Q: What does HISS give for a neutral Ge vacancy in a sheet of GeS (32-atom cell)?
A: The calculated largest energy gap near the Fermi level is 2.417 eV, the net spin magnetic moment per cell is 2 Bohr magnetons and the maximum spin magnetic moment on a single atom is 0.280 Bohr magnetons.

Q: What does HSE give for arsenic on the sulfur site (5-fold site) in CsPS₃ (Immm) (1 in 18)?
A: The calculated largest energy gap near the Fermi level is 1.351 eV, the calculated ε(lowest unoccupied) − ε(highest occupied) is 1.351 eV, the net spin magnetic moment per cell is 1 Bohr magnetons and the maximum spin magnetic moment on a single atom is 0.338 Bohr magnetons.

Task: estimate the PBE0-1/3+SOC result for tellurium on the selenium site in IrGeSe (P1̄) (1 in 12).
Answer: calculated largest energy gap near the Fermi level 2.498 eV and calculated ε(lowest unoccupied) − ε(highest occupied) 2.498 eV

Task: estimate the MGGAC result for an ultrathin sheet of Pt₃TeS₂Se₃.
Answer: calculated largest energy gap near the Fermi level 1.727 eV and calculated ε(lowest unoccupied) − ε(highest occupied) 1.727 eV

Q: What does HISS give for Sc₃Ga₃Al₂N₈ (P4̄)?
A: The calculated largest energy gap near the Fermi level is 4.666 eV and the calculated ε(lowest unoccupied) − ε(highest occupied) is 4.666 eV.

Task: estimate the GW (G0W0@r2SCAN) result for Na₂ScCrSe₄ (P2/m).
Answer: calculated largest energy gap near the Fermi level 1.987 eV and calculated ε(lowest unoccupied) − ε(highest occupied) 1.987 eV

Task: estimate the DD-PBE0 result for N substituting for O (site 4 of 4) in MgO8Cl2 (P21/c) (1 in 32) (remark: doubtful).
Answer: calculated largest energy gap near the Fermi level 5.742 eV

Task: estimate the SOGGA11 result for W₄Sn₂TeS₇Se₄ (P1) (far pair) (remark: doubtful: the cells may differ in a second way, such as a distortion that only some of them made, so their differences needn't come from the stated change).
Answer: calculated largest energy gap near the Fermi level 0.404 eV and calculated ε(lowest unoccupied) − ε(highest occupied) 0.404 eV

Task: estimate the HSE06+D3(BJ) result for titanium on the niobium site in NbSe₂Cl₂ (P1̄) (1 in 6).
Answer: calculated largest energy gap near the Fermi level 1.477 eV, calculated ε(lowest unoccupied) − ε(highest occupied) 1.477 eV, net spin magnetic moment per cell 1 Bohr magnetons and maximum spin magnetic moment on a single atom 0.509 Bohr magnetons

Task: estimate the HSE result for CdCN2 (R-3m).
Answer: calculated largest energy gap near the Fermi level 3.648 eV and calculated ε(lowest unoccupied) − ε(highest occupied) 3.648 eV

Task: estimate the HSE result for indium on the gallium site in gallium mononitride (P4₂/mnm) (1 in 16).
Answer: calculated largest energy gap near the Fermi level 2.947 eV and calculated ε(lowest unoccupied) − ε(highest occupied) 2.947 eV
As measured, undoped GaN (hexagonal, P63mc) has a band gap of 3.4 eV.

Q: What does AM05 give for phosphorus on the oxygen site in 3R-silver aluminium oxide (1 in 26)?
A: The calculated largest energy gap near the Fermi level is 0.633 eV and the calculated ε(lowest unoccupied) − ε(highest occupied) is 0.000 eV.
Experiment gives undoped AgAlO2 (3-layer polytype, R-3m) a band gap of 3.2 eV (powder, diffuse reflectance).

Q: What does B1WC give for cobalt on the calcium site in scheelite-type calcium molybdenum oxide (10% Co)?
A: The calculated largest energy gap near the Fermi level is 4.013 eV, the calculated ε(lowest unoccupied) − ε(highest occupied) is 4.013 eV, the net spin magnetic moment per cell is 3 Bohr magnetons and the maximum spin magnetic moment on a single atom is 2.727 Bohr magnetons.
Measurements on undoped CaMoO4 (tetragonal scheelite, I41/a) find a band gap of 3.79 eV (powder, UV-vis diffuse reflectance).

Task: estimate the GGA-PBEsol result for a neutral cadmium-on-tellurium antisite (next to 4 Cd) in Cd₃ZnSe₂Te₂ (Pmm2) (32-atom cell).
Answer: calculated largest energy gap near the Fermi level 0.343 eV and calculated ε(lowest unoccupied) − ε(highest occupied) 0.343 eV

Task: estimate the ωB97X result for cobalt on the nickel site in Rb₂NiBr₄Cl₂ (I4/mmm) (1 in 4).
Answer: calculated largest energy gap near the Fermi level 4.682 eV, calculated ε(lowest unoccupied) − ε(highest occupied) 4.682 eV, net spin magnetic moment per cell 1 Bohr magnetons and maximum spin magnetic moment on a single atom 1.428 Bohr magnetons

Task: estimate the HSE result for ZnInAlTe4 (I-4).
Answer: calculated largest energy gap near the Fermi level 1.937 eV and calculated ε(lowest unoccupied) − ε(highest occupied) 1.937 eV

Task: estimate the HSE result for monoclinic zinc tungsten oxide.
Answer: calculated largest energy gap near the Fermi level 4.524 eV and calculated ε(lowest unoccupied) − ε(highest occupied) 4.524 eV

Q: What does HSE give for a neutral Cs-on-Rb antisite (next to 4 As, 2 Cs, 4 Cu and 4 Rb) in CsRb3Cu2As2 (Pm) (32-atom cell)?
A: The calculated largest energy gap near the Fermi level is 1.614 eV and the calculated ε(lowest unoccupied) − ε(highest occupied) is 1.614 eV.

Task: estimate the r2SCAN+rVV10 result for arsenic on the oxygen site (next to 4 La) in lanthanum zirconium oxide pyrochlore (1 in 28).
Answer: calculated largest energy gap near the Fermi level 2.486 eV and calculated ε(lowest unoccupied) − ε(highest occupied) 0.725 eV

Task: estimate the vdW-DF2 result for In substituting for Sn in Zn2SnSe4 (I-42m) (1 in 5).
Answer: calculated largest energy gap near the Fermi level 0.918 eV and calculated ε(lowest unoccupied) − ε(highest occupied) 0.000 eV

Task: estimate the HSE result for a neutral native barium interstitial in cubic barium metastannate (Pm3̄m) (40-atom cell).
Answer: calculated largest energy gap near the Fermi level 2.171 eV and calculated ε(lowest unoccupied) − ε(highest occupied) 0.000 eV
Measurements on undoped BaSnO3 (cubic perovskite, Pm-3m) find a band gap of 2.95 eV (single crystal, optical transmission).

Task: estimate the HSE result for carbon on the nitrogen site (site 4 of 6) in AlB₂N₃ (Pm) (1 in 36).
Answer: calculated largest energy gap near the Fermi level 2.526 eV, calculated ε(lowest unoccupied) − ε(highest occupied) 1.662 eV, net spin magnetic moment per cell 1 Bohr magnetons and maximum spin magnetic moment on a single atom 0.388 Bohr magnetons

Task: estimate the r2SCAN+D3(BJ)-ATM result for a neutral native selenium interstitial in Rb₂SeF₄Br₂ (I4/mmm) (36-atom cell).
Answer: calculated largest energy gap near the Fermi level 1.979 eV and calculated ε(lowest unoccupied) − ε(highest occupied) 1.979 eV

Q: What does B3LYP give for sulfur on the oxygen site (site 1 of 2) in jimboite (Mn₃B₂O₆) (1 in 24) (remark: not the ground state)?
A: The calculated largest energy gap near the Fermi level is 3.650 eV, the calculated ε(lowest unoccupied) − ε(highest occupied) is 3.650 eV, the net spin magnetic moment per cell is 60 Bohr magnetons and the maximum spin magnetic moment on a single atom is 4.446 Bohr magnetons.